DFT results

| Compound | Space group | Case | Method | Remark | Result | measured |
|---|---|---|---|---|---|---|
| orthorhombic SiC | Pbam | - | r2SCAN | - | cell volume per atom 10.5 Å³/atom | SiC (R3m): volume = 10.33 Å³/atom (diffraction) |
| tetragonal Pt3Ir2RhOsNi2Co | P4mm | - | r2SCAN | the magnetic order is undecided | net magnetization 0.00 μB/atom | - |
| tetragonal silver zinc aluminum oxide AgZn2AlO4 | I-42m | (102) surface | r2SCAN | - | surface energy 1.24 J/m^2 | - |
| LiTaTeO6 | R3 | - | r2SCAN | - | cell volume per atom 11.3 Å³/atom | - |
| CsSiF5 | C2 | (001) surface | r2SCAN+rVV10 | - | surface energy 0.07 J/m^2 | - |
| cubic PdPtIn2 intermetallic | Fm-3m | compare: mixture | LDA against the same mixture relaxed again | - | ΔE_LDA vs. competing-phase mixture 44 meV per atom | - |
| tetragonal MgRe2Al intermetallic | P4mm | - | RPA on RPBE's orbitals, for r2SCAN's lowest face | - | surface energy in the random phase approximation 1.17 J/m^2 | - |
| rhombohedral Ta14HfUAg16O48 | R3 | - | r2SCANh | - | net magnetization 0.00 μB/atom | - |
| monoclinic AgS2O7 | C2/c | - | r2SCAN | - | crystallographic density D_x 3.13 g/cm^3; energy above the lowest-energy combination of other phases -20 meV per atom; atomization energy per atom 3.94 eV/atom | - |
| monoclinic Hg2Br3F | C2/m | - | r2SCAN+rVV10 | - | cell volume per atom 29.6 Å³/atom | - |
| tetragonal titanium manganese iron germanide Ti2MnFe3Ge2 | P-4m2 | - | r2SCAN | - | cell volume per atom 11.9 Å³/atom | - |
| Ge7Se12F4 | P-4 | (001) surface | band alignment in G0W0 (on r2SCAN's bands) | - | G₀W₀ ionization energy (IE) of the lowest-energy facet 8.35 eV; EA (G0W0) 5.25 eV | - |
| monoclinic MgAs2O6 | C2/c | - | HSE06 | - | formation energy per atom -1.62 eV/atom | - |
| hexagonal hafnium tantalum tungsten carbide Hf2TaWC4 | P63/mmc | - | PBEsol | - | shear modulus of elasticity 213 GPa; Young modulus 519 GPa | - |
| tetragonal Bi4Re16Ta14Ti4Na | P4/mmm | - | r2SCAN | - | crystallographic density D_x 15.44 g/cm^3; energy above the lowest-energy combination of other phases 23 meV per atom; atomization energy per atom 7.14 eV/atom; electronic DOS g(E_F) 0.21 per eV per atom | - |
| triclinic tungsten oxide W2O5 | P-1 | - | r2SCAN | - | net magnetization 0.00 μB/atom | - |
| chalcopyrite MgSiP2 | - | (110) surface | r2SCAN | - | surface energy 0.90 J/m^2 | - |
| cubic manganese aluminum nitride Mn3AlN | Pm-3m | - | r2SCAN+rVV10 | - | maximum local moment m_max 2.88 μB; saturation magnetization 0.00 T; abs(P(E_F)) 0.00 %; energy change from FM to the most stable non-FM ordering -69 meV per magnetic atom | - |
| monoclinic gallium oxide Ga33O47 | Pm | - | r2SCAN | - | Young modulus 186 GPa | - |
| trigonal NiCu2In5Sn intermetallic | P3m1 | - | r2SCAN | - | cell volume per atom 20.4 Å³/atom | - |
| hexagonal scandium silicide Sc3Si2 | P63mc | - | r2SCAN | - | crystallographic density D_x 3.26 g/cm^3; energy above the lowest-energy combination of other phases 49 meV per atom; atomization energy per atom 5.06 eV/atom; electronic DOS g(E_F) 0.63 per eV per atom | - |
| triclinic InSb3O14P2 | P1 | - | r2SCAN | - | electronic part of the relative permittivity at the r²SCAN level 3.68 | - |
| cubic VTc2Ga intermetallic | Fm-3m | (331) surface | r2SCAN+rVV10 | - | workfunction 4.58 eV | - |
| trigonal RuIrCu2 intermetallic | P-3m1 | (0001) surface | r2SCAN | - | surface energy 1.54 J/m^2 | - |
| tetragonal Al4MgSiAs6 | P-421m | - | r2SCAN | - | cell volume per atom 23.0 Å³/atom | - |
| WNiB | Pnma | (112) surface, no spin | r2SCAN | - | surface energy 3.12 J/m^2 | - |
| hexagonal TiPtGa intermetallic | P63/mmc | - | PBEsol | - | formation energy per atom -0.86 eV/atom | - |
| orthorhombic LiCuAl intermetallic | Imma | (110) surface | r2SCAN | - | surface energy 1.14 J/m^2 | - |
| tetragonal FeSn2 intermetallic | I4/mcm | (101) surface, slab: large | r2SCAN | - | E_ads(F) from r2SCAN -0.65 eV | - |
| orthorhombic lanthanum niobium oxide La3NbO7 | Cmcm | (201) surface | r2SCAN | - | surface energy 1.12 J/m^2 | - |
| LiBa24N8F23 | Cm | - | r2SCANh | - | formation energy per atom -2.77 eV/atom | - |
| rhombohedral cesium bismuth copper oxide Cs3Bi2Cu3O6 | R-3m | (01-15) surface | r2SCAN | - | surface energy 0.14 J/m^2 | - |